Calculated properties

formula & symmetry & case & functional & result & experimental value \\
\hline
SnGe & C2/m & Si substituting for Ge, under +4.5% of biaxial strain in the (010) plane, 16.7% Si & PBEsol & unit-cell edge length a 6.405 Å; b-axis length 5.085 Å; lattice constant c 6.282 Å; average distance from the impurity site to the 8 nearest atoms 2.910 Å; relative change in volume per atom -1.761 % & - \\
Ti$_{2}$WSi$_{6}$ & C222 & substitutional Zr impurity at the Ti site (Zr$_{\mathrm{Ti}}$), 1 in 8 & PBEsol & unit-cell edge length a 4.695 Å; b-axis length 8.133 Å; lattice constant c 6.498 Å; average distance from the impurity site to the 10 nearest atoms 2.703 Å; relative change in volume per atom 1.472 % & - \\
In2PSb & P3m1 & Ge substituting for Sb, under +0.5% of biaxial strain in the (0001) plane, 1 in 9 & LDA & unit-cell edge length a 4.351 Å; lattice constant c 7.119 Å; average distance from the impurity site to the 4 nearest atoms 2.578 Å; relative change in volume per atom -0.266 % & - \\
WC-type ZrTe & - & substitutional Ti impurity at the Zr site (Ti$_{\mathrm{Zr}}$), 25% Ti & PBE & unit-cell edge length a 3.772 Å; lattice constant c 3.834 Å; average distance from the impurity site to the 6 nearest atoms 2.878 Å; relative change in volume per atom -2.589 % & - \\
ordered HgS$_{0.5}$Te$_{0.5}$ & R3m & substitutional Au impurity at the Hg site (Au$_{\mathrm{Hg}}$) (next to 3 S and 1 Te), 1 in 14 & LDA & unit-cell edge length a 4.289 Å; lattice constant c 21.49 Å; average distance from the impurity site to the 4 nearest atoms 2.529 Å; relative change in volume per atom -1.875 % & - \\
Sb$_{2}$O$_{5}$ & Cmcm & - & PBEsol & unit-cell edge length a 3.975 Å; b-axis length 10.15 Å; lattice constant c 9.701 Å; mass density 5.490 g/cm³; average nearest-neighbor distance 1.986 Å; mean Sb–neighbor distance (6 nearest neighbors) 2.020 Å & Sb2O5 (C2/c): density = 6.7 g/cm³ \\
4H-Ge & P6$_{3}$/mmc & - & PBEsol & unit-cell edge length a 4.020 Å; lattice constant c 13.15 Å & a = 3.99, c = 13.107 Å (4-layer polytype, powder X-ray diffraction refinement) \\
K$_{4}$Ag$_{2}$SbBi & Amm2 & - & PBE & unit-cell edge length a 6.416 Å; b-axis length 10.68 Å; lattice constant c 8.402 Å; mass density 4.055 g/cm³; average nearest-neighbor distance 3.185 Å; mean K–neighbor distance (15 nearest neighbors) 3.963 Å & - \\